Computed values

When Ti6AgAu in #200 is calculated with LAK, the atomic volume is 17.3 Å³/atom. When La3AuGa2 in #123 (-2.25% (001) biaxial strain) is calculated with DFT-PBEsol, the D(E) averaged from about 0.2 eV below to about 0.2 eV above EF is 0.958 states/eV per atom, the E_strain is 4.199 meV atom⁻¹ and the average in-plane stress (σxx + σyy)/2 (tensile > 0) is -0.646 GPa. When D022 VPt3 is calculated with SCAN+rVV10, the atomic volume is 14.2 Å³/atom. Experimentally, VPt3 (I4/mmm) has a volume of 14.36 Å³/atom (diffraction). When HfPd2In in #225 is calculated with DFT-PBEsol, the c44 is 75.26 GPa and the ν_VRH is 0.387. We ran DFT-HSE06 on NaInSe2 in R3m and found that its calculated smallest direct gap is 1.924 eV. We ran DFT-r2SCAN on Ca2ScSe3 in #71 (at the lattice parameters of Ca2LaSe3) and found that its average nearest-neighbor distance ⟨dNN⟩ is 2.946 Å and its average of the 6 shortest interatomic distances from the Sc site is 2.928 Å. We ran PET-OMat-S (machine-learned potential) on antiperovskite Mg3NSb (at a pressure of 6 GPa) and found that its average lattice thermal conductivity at 300 K is 9.552 W/mK and its isotopically pure lattice thermal conductivity κ_pure at 300 K, averaged over x, y and z is 9.876 W/mK. We ran DFT-PBEsol on Hf4Co in #87 (at a pressure of 6 GPa) and found that its minimum optical phonon frequency ω_min at the Γ point (imaginary modes negative) is 52.76 cm⁻¹. We ran AM05 on RbInS2 in #166 and found that its orientationally averaged effective hole mass (harmonic average) is 0.689 mₑ. We ran DFT-PBEsol on Ta3MoAsP3 in #38 (remark: without LO-TO splitting) and found that its highest-frequency Γ mode without LO–TO splitting is 410 cm⁻¹. When Se2Br in #12 is calculated with RPA@r2SCAN, the formation energy from the elements is -0.05 eV atom⁻¹. We ran DFT-PBEsol on GeO2 in #141 (remark: without LO-TO splitting) and found that its highest-frequency Γ mode without LO–TO splitting is 797 cm⁻¹. In the lab, GeO2 (rutile-type, P42/mnm) shows a highest zone-centre phonon of 873 cm⁻¹ (300 K, micro-Raman spectroscopy).